Ag5InF8 (C2/m) | PBEsol | formation energy -1.29 eV/atom
B5PAs4 (R3m) | SevenNet-l3i5 (machine-learned potential) | elastic constant C44 58.71 GPa | Poisson's ratio (Hill average) 0.289 | Vickers hardness (empirical estimate) 9.611 GPa | longitudinal speed of sound in a polycrystal 6.749 km/s | transverse speed of sound in a polycrystal 3.676 km/s | elastic Debye temperature 511.9 K
VCrN (P-31m) | LDA | calculated band gap 0.00 eV
Mn4Co2PdNi (Amm2) | HSE06 | calculated band gap 0.00 eV
Bi2Se3O10 (C2/c) | PBEsol | volume 14.7 Å³/atom; vs experiment: volume = 14.59 Å³/atom (173 K, diffraction)
Zn2HfPbO6 (R3) | SevenNet-0 (machine-learned potential) | volume 12.4 Å³/atom
C22H24S2 (P-1) | r²SCAN+D3(BJ) (remark: doubtful) | hole mass (harmonic mean over directions) 3.386 m_e
Na2Se (Pn-3m) | PBEsol | mean electron effective mass 0.29 m_e
RbPrS2 (R-3m) | PBEsol+U+SOC | calculated band gap 2.19 eV
Nb2NiPt (P2/m), biaxially strained by +1.5% in the (001) plane | r2SCAN | calculated band gap 0.00 eV
SrCu6F8 (R-3), biaxially strained by +0.75% in the (0001) plane | r2SCAN | mean electron effective mass 1.08 m_e
MnFe4Co4Ni (P4mm) | GAM | net magnetic moment 2.11 μB/atom
Ca3MgTe4O16 (C2) | HSE06+BSE | binding energy of the lowest direct exciton 0.813 eV | refractive index at 589 nm with excitons 1.979
Li2Ba2BiSb (Imma), biaxially strained by +1% in the (001) plane | PBEsol | calculated band gap 0.17 eV
ScAu6Zn (C2/m), P4/mmm ordered phase | HSE12s | calculated band gap 0.00 eV
YScO4 (Cm), biaxially strained by -1% in the (001) plane | AM05 | calculated smallest direct gap 3.603 eV